Formula; Symmetry; System; Method; Remark; Result; experimental value
body-centered tetragonal In (001) surface; -; 11.3 Å thick; r2SCAN meta-GGA; -; work function 4.10 eV; In (tetragonal, I4/mmm): work function 4.12 eV
monoclinic CdAl5; P2/m; -; PET-OMAD-S (machine-learned potential); without LO-TO splitting; maximum zone-center phonon frequency (no LO-TO splitting) 281 cm-1; -
TaSiAs; P4/nmm; -; r2SCAN meta-GGA; -; "length of lattice vector a 3.504 Å; lattice constant c 7.871 Å"; a = 3.499, c = 7.857 Å (tetragonal)
trigonal Ta3NbN4Br4; P3m1; -; PBE+D3(BJ); -; "density 8.180 g/cm^3; mean nearest-neighbour distance 2.257 Å; length of lattice vector a 3.263 Å; lattice constant c 22.26 Å; average distance from Nb to its 3 nearest neighbors 2.019 Å; average distance from Ta to its 3 nearest neighbors 2.258 Å"; -
trigonal CaSbAsO6; P312; Ca(i)[0] defect, supercell of 27 atoms; revTPSS; -; "calculated largest energy gap near the Fermi level 1.839 eV; calculated energy separation between the highest filled and lowest empty states 1.656 eV"; -
trigonal Pt2SSe3; P3m1; Sb(Se) defect (site 1 of 3), site fraction 1/12; optB88-vdW; doubtful: it includes the strain energy of another functional's geometry; substitution energy 0.29 eV; -
SrPbHfTiO6; Pmm2; -; HSE06 hybrid DFT; doubtful: it includes the strain energy of another functional's geometry; excess enthalpy over a mechanical mixture of P4mm Pb2HfTiO6 and P4mm Sr2HfTiO6 2.852 meV per atom; -
AuGaAl; R-3m; (11-20) surface, 4.3 Å film; DFT (PBEsol); -; E_surf 1.07 J m⁻²; -
Cr2I5Cl; -; sheet; DFT (PBE); -; magnetic moment 0.75 μB per atom; -
InGaO3; R-3; -; r2SCAN meta-GGA; -; calculated Eg 2.36 eV; InGaO3 (β-Ga2O3 type, C2/m): band gap 3.3 eV (approximate)
delta-Ni2Al3 (0001) surface; -; 9.8 Å thick; EAM (force field); -; E_surf 1.36 J m⁻²; -
TaSe2; -; sheet; DFT (PBEsol); doubtful; density of states N(E) averaged over approximately EF ± 0.4 eV 0.638 states/eV per atom; -
monoclinic InGa3As4; Cm; -; HSE03; -; calculated Eg 0.30 eV; In0.25Ga0.75As (alloy, F-43m): band gap 1.18 eV (film, strained on GaAs, optical measurement)
monoclinic Ru2GeSi; P2_1; -; DFT (PBE); -; atomic volume 14.0 Å^3/atom; -
Ti; -; (11-20) film, thickness of about 9 Å, with substitution of the outermost Ti by Ta; DFT (PBE); -; "mean nearest-neighbour distance 2.765 Å; vertical height h between the lowest and highest atoms 6.964 Å; nearest-neighbor distance between a substituted site and the rest of the film 2.750 Å"; -
tetragonal Zr2Ni; I4/mcm; ε_biaxial = +1.2%, strain plane (001); DFT (PBE); -; density of states N(E) averaged over approximately EF ± 0.4 eV 1.072 states/eV per atom; -
monoclinic BiPTa2O4S4; Cm; sheet, 1L nanosheet; rev-vdW-DF2; doubtful; conduction band minimum below the vacuum level 4.23 eV; -
cubic Na3SbO3; I-43m; V(Sb)[0] defect, supercell of 28 atoms; DFT (PBEsol); -; "calculated largest energy gap near the Fermi level 2.247 eV; calculated energy separation between the highest filled and lowest empty states 0.000 eV"; -
orthorhombic Hf3Ti5N4; Amm2; -; DFT (PBEsol); -; "density 8.722 g/cm^3; mean nearest-neighbour distance 2.099 Å; length of lattice vector a 6.185 Å; b 6.944 Å; lattice constant c 7.365 Å; average distance from Hf to its 3 nearest neighbors 2.187 Å"; -
Bi3SbO2S4; -; sheet; r2SCAN meta-GGA; -; heat of formation -0.68 eV per atom; -
zinc-blende GaAs; F-43m; (110) surface, 16.0 Å film; r2SCAN meta-GGA; -; ionisation energy 5.14 eV; ionisation energy 5.48 eV (single crystal, (110) face, 1x1 surface)
orthorhombic Cd3F2Br3Cl; Fmm2; -; SevenNet-0 (machine-learned potential); -; heat of formation -1.29 eV per atom; -
thortveitite-type Lu2Si2O7 (110) surface; -; 10.6 Å thick; DFT (PBEsol); -; "mean nearest-neighbour distance 1.728 Å; slab thickness between the outermost nuclei 9.530 Å; minimum atomic pair distance r_min 1.618 Å"; -
rhombohedral CdZnSeTe (11-20) surface; R3m; 8.8 Å thick; DFT (PBE); -; "mean nearest-neighbour distance 2.539 Å; slab thickness between the outermost nuclei 6.982 Å; minimum atomic pair distance r_min 2.413 Å"; -
tetragonal Ba2ZrSnO6; P4/mmm; -; DFT (PBE); -; "calculated largest energy gap near the Fermi level 2.070 eV; calculated energy separation between the highest filled and lowest empty states 2.070 eV"; BaZr0.5Sn0.5O3 (alloy, Pm-3m): band gap 4.2 eV (UV-vis diffuse reflectance at room temperature)
rhombohedral Zr3MoC4; R-3m; -; PET-OMat-S (machine-learned potential); -; "C44 180.4 GPa; Poisson's ratio νH in the Hill approximation 0.222"; -
alpha-NaFeO2-type SrHfN2 (11-20) surface; -; 9.9 Å thick; PW91; -; conduction band minimum below the vacuum level 1.90 eV; -
Al2PSb; R3m; (11-20) surface, 14.4 Å film; DFT (PBEsol); -; E_surf 0.61 J m⁻²; -
rock-salt SnTe; Fm-3m; -; r2SCAN meta-GGA; -; atomic volume 32.3 Å^3/atom; volume 31.45 Å³/atom (diffraction)
AlCl3; C2/m; -; PBE+D3(BJ); -; atomic volume 22.4 Å^3/atom; volume 22.09 Å³/atom (diffraction)
Ge7C; P-43m; -; GFN1-xTB (tight binding); -; bulk modulus B 84 GPa; -
monoclinic BaLa2Cl8 (100) surface; C2/m; 8.4 Å thick; PBE+D3(BJ); -; ionisation energy 7.22 eV; -